{"formula": "NiVO4", "sg": "Imma", "case": "(001)-plane biaxial strain: -2.4%", "xc": "GAM", "magnetic moment [μB per atom]": 0.17}
{"formula": "AlB3N4", "sg": "Cm", "xc": "r2SCAN+rVV10", "bulk modulus [GPa]": 209}
{"formula": "VNi", "sg": "P4/mmm", "case": "uniaxially strained by +1% along [001]", "xc": "HSE06", "theoretical band gap [eV]": 0.00}
{"formula": "B2 AgSc", "case": "(001)-plane biaxial strain: -1%", "xc": "PET-OMat-S (machine-learned potential)", "volume [Å³ per atom]": 20.2, "experiment": "unstrained AgSc (Pm-3m): volume = 19.86 Å³/atom (diffraction)"}
{"formula": "GaAl4B3N8", "sg": "P3m1", "xc": "r²SCAN", "theoretical smallest direct gap [eV]": 1.759}
{"formula": "Pd8Ag", "sg": "I4/mmm", "case": "(001)-plane biaxial strain: +2.4%", "xc": "r²SCAN", "lattice constant a [Å]": 8.537, "lattice constant c [Å]": 3.795, "density [g/cm³]": 11.52, "mean distance to the nearest neighbour [Å]": 2.757, "shortest distance from Pd to its first shell of neighbours [Å]": 2.748, "longest distance from Pd to its first shell of neighbours [Å]": 2.863}
{"formula": "Zn2Pb2AsP2Sb", "sg": "P1", "xc": "PBEsol", "density of states within about 0.2 eV of the Fermi level [states/eV per atom]": 0.068}
{"formula": "Ba3NiO4", "sg": "R-3c", "xc": "GAM", "magnetic moment [μB per atom]": 0.25}
{"formula": "Hf2Ti2MoIr3", "sg": "I-4m2", "case": "+1% biaxial strain in the (001) plane", "xc": "r²SCAN", "remark": "doubtful: the average over energy may be far from the value at the Fermi level itself, and can even change the other way", "density of states within about 0.2 eV of the Fermi level [states/eV per atom]": 0.428}
{"formula": "elemental bismuth-IV", "sg": "Cmce", "case": "uniaxially strained by +4.5% along [001]", "xc": "HSE06", "volume [Å³ per atom]": 31.7, "experiment": "unstrained Bi (R-3m): volume = 35.07 Å³/atom (78 K, diffraction)"}
{"formula": "NbCo4Ti5", "sg": "P4/mmm", "xc": "r²SCAN", "magnetic moment [μB per atom]": 0.35}
{"formula": "UGa", "sg": "Cmmm", "case": "input structure: Cmcm, No. 63", "xc": "LDA", "remark": "doubtful", "magnetic moment [μB per atom]": 0.22}
{"formula": "BaCaHg2Bi4", "sg": "Imma", "xc": "LDA", "remark": "doubtful: it includes the strain energy of another functional's geometry", "formation energy [eV per atom]": -0.62}
{"formula": "dhcp Al", "sg": "P63/mmc", "case": "+2.25% biaxial strain in the (0001) plane, other dimensions held", "xc": "LDA", "remark": "without LO-TO splitting", "highest zone-center phonon [cm⁻¹]": 305}
{"formula": "boron monosulfide (BS)", "sg": "P6_3/mmc", "xc": "LDA", "density of states within about 0.2 eV of the Fermi level [states/eV per atom]": 0.190, "mean Fermi velocity [10⁵ m/s]": 10.71, "energy relative to the R-3m structure [meV/atom]": 1233}
{"formula": "Cu4P3S4", "sg": "P-1", "case": "lattice fixed to that of Cu4P3Se4", "xc": "PBEsol", "theoretical band gap [eV]": 0.83}
{"formula": "BaSrS2O8", "sg": "P-3m1", "xc": "r²SCAN", "elastic constant C33 [GPa]": 80.66, "elastic constant C44 [GPa]": 30.53, "Poisson's ratio (Hill average)": 0.323, "longitudinal speed of sound in a polycrystal [km/s]": 4.919, "transverse speed of sound in a polycrystal [km/s]": 2.515, "elastic Debye temperature [K]": 326.9}
{"formula": "MgAuP", "sg": "P6_3/mmc", "xc": "r²SCAN", "density [g/cm³]": 7.685, "mean distance to the nearest neighbour [Å]": 2.609, "lattice constant a [Å]": 4.169, "lattice constant c [Å]": 7.243, "mean distance from the Mg site to its 12 nearest neighbours [Å]": 3.012}
{"formula": "RhSbS", "sg": "Pmn21", "case": "+1.5% uniaxial strain along [100]", "xc": "PBEsol", "volume [Å³ per atom]": 18.8}
{"formula": "Mg4ScAg5", "sg": "P4/mmm", "xc": "r²SCAN", "formation energy [eV per atom]": -0.23}
{"formula": "IrPO2F6", "sg": "Cmmm", "xc": "r2SCAN+D3(BJ)", "volume [Å³ per atom]": 12.7}
{"formula": "AgCuZnSnTe4", "sg": "Aem2", "xc": "HSE06", "remark": "doubtful: it includes the strain energy of another functional's geometry", "formation energy [eV per atom]": -0.30}
{"formula": "C3S (Ca3SiO5)", "sg": "I4/mcm", "xc": "SevenNet-0 (machine-learned potential)", "formation energy [eV per atom]": -3.00, "experiment": "Ca3SiO5 (phase not stated): formation enthalpy = -688.4 kcal/mol (298 K)"}
{"formula": "Co2Fe5Ni5", "sg": "C2/m", "xc": "SevenNet-0 (machine-learned potential)", "bulk modulus [GPa]": 143}
{"formula": "In4SnTe4", "sg": "Pa-3", "xc": "LDA", "volume [Å³ per atom]": 32.5}
{"formula": "SrCaMgH6", "sg": "P3m1", "xc": "PBEsol", "hole mass (harmonic mean over directions) [m_e]": 0.411, "shear modulus (Hill average) [GPa]": 41.23, "Young's modulus (Hill average) [GPa]": 97.37, "elastic constant C11 [GPa]": 103.8, "elastic constant C12 [GPa]": 16.66}
{"formula": "Ba2TiOS3", "sg": "Immm", "xc": "PBEsol", "remark": "without LO-TO splitting", "highest zone-center phonon [cm⁻¹]": 335}
{"formula": "TiTaSe4", "sg": "C2/m", "xc": "rev-vdW-DF2", "formation energy [eV per atom]": -0.98}
{"formula": "CuMoF6", "sg": "R-3", "xc": "r²SCAN", "reflectance at 589 nm [%]": 2.325, "refractive index at 589 nm": 1.359, "extinction coefficient at 589 nm": 0.017, "refractive index at 193 nm": 1.444, "extinction coefficient at 193 nm": 0.623}
{"formula": "β-divanadium pentoxide", "case": "uniaxially strained by +2% along [010]", "xc": "rev-vdW-DF2", "volume [Å³ per atom]": 11.5, "experiment": "unstrained V2O5 (Pmmn): volume = 12.65 Å³/atom (diffraction)"}
{"formula": "Ca2NiO3F", "sg": "P4/nmm", "case": "lattice fixed to that of Sr2NiO3F", "xc": "HSE06", "remark": "doubtful", "theoretical band gap [eV]": 0.34}
{"formula": "C14H12O8S4", "sg": "P-1", "case": "external pressure of 3 GPa", "xc": "rVV10", "hole mass (harmonic mean over directions) [m_e]": 2.254}